Calculated properties

According to r²SCAN+rVV10, WSeTe in P63mc has a calculated band gap of 0.91 eV.
According to HSE06@PBE, a (111)-oriented surface of α-Li2O (10.5-Å-thick slab) has a calculated band gap of 4.27 eV. Measurements on bulk Li2O (Fm-3m) find a band gap of 8.0 eV (single crystal).
At the revPBE level, LaCo2Ge2 in I4/mmm shows a calculated band gap of 0.00 eV.
At the GGA-PBEsol level, KCO2 in #55 shows a calculated band gap of 2.71 eV.
According to HSE06 hybrid DFT, a (100)-oriented surface of ordered Cd0.2Hg0.8S in #44 (4.2-Å-thick slab) has a calculated band gap of 2.24 eV.
At the r2SCAN meta-GGA level, ordered In0.6Ga0.4P0.8As0.2 in #44 shows a calculated band gap of 1.02 eV.
According to r2SCAN meta-GGA, Y2Se3 in #166 has a calculated band gap of 1.93 eV.
At the HSE06@PBE level, a 2D sheet of rhombohedral BN (1 monolayer) shows a calculated band gap of 5.64 eV. In experiments on BN (R3m), the optical gap is 6.15 eV (film, 1 layer, 4 K, deep-UV reflectance contrast).
At the SCAN level, MgCdZnO3 in C2/m shows a calculated band gap of 1.49 eV.
At the HSE06@PBE level, ordered Cs2Hf0.5Zr0.5Br6 in #166 shows a calculated band gap of 4.33 eV.
At the PBE+D4 level, a (010)-oriented surface of Au2S3 in #43 (7.1-Å-thick slab) shows a calculated band gap of 0.43 eV.
According to HSE06 hybrid DFT, a (100)-oriented surface of YSc4N5 in #12 (9.4-Å-thick slab) has a calculated band gap of 1.34 eV.